HSE06 predicts that InMoN2 [R-3m] has a computed band gap of 0.00 eV.

r2SCAN0 gives BiNa6K6As3 [Cm, No. 8] a computed min. direct gap of 1.333 eV.

r2SCAN gives Y2SiCrO8 [I-4, No. 82] (at 4 gigapascals) an absorption edge at α = 10 μm⁻¹ of 2.088 eV, a R(589 nm) of 21.36 %, a real refractive index (589 nm) of 2.614, an extinction coefficient κ (λ = 589 nm) of 0.486, a real refractive index (193 nm) of 2.178 and an extinction coefficient κ (λ = 193 nm) of 0.498.

PBEsol gives AlGaBAs3 [Cm, No. 8] a computed min. direct gap of 0.894 eV.

mBJ predicts that KO [Cmce, No. 64] (ε_[100] = -0.75%, uniaxial) has a computed min. direct gap of 5.835 eV.

HSE06+D3 gives SrSb4O6Br2 [I4/mmm] (+1.5% biaxial strain in the (001) plane) a strain along the (001) plane normal of -2.419 %.

Measurements on MgB2 (P6/mmm) find a volume of 9.68 Å³/atom (diffraction). LDA gives hexagonal MgB2 a V/N of 9.4 Å³/atom.

r2SCAN+D3(BJ) predicts that C3H5N9 [P-1, No. 2] (-2% equibiaxial strain in (001)) has an average electron effective mass of 2.30 m0.

rSCAN gives HfPdNiAl [P-3m1] a V/N of 15.5 Å³/atom.

PET-MAD-S 1.6+D3(BJ) (machine-learned potential) gives GaScYN3 [Imm2, No. 44] a V/N of 11.8 Å³/atom.

MACE-MPA-0 (machine-learned potential) predicts that InMgF5 [C2/c, No. 15] has a V/N of 13.7 Å³/atom.

HSE06 gives SrB2S4 [R-3] (+3% biaxial strain in the (0001) plane) a strain along the (0001) plane normal of -2.082 %.

PBEsol gives SnPdU [P6/mmm, No. 191] a V/N of 20.0 Å³/atom.

r2SCAN gives a two-dimensional crystal of Ge3S4Se2 (same cell size and shape as Sn3S4Se2) an orientationally averaged effective hole mass (harmonic average) of 0.395 m0.

PBEsol predicts that MoBaSe3 [Pm-3m, No. 221] has a heat of formation of -0.86 eV per atom.

PBEsol gives CuCo3 [P-6m2, No. 187] a V/N of 10.6 Å³/atom.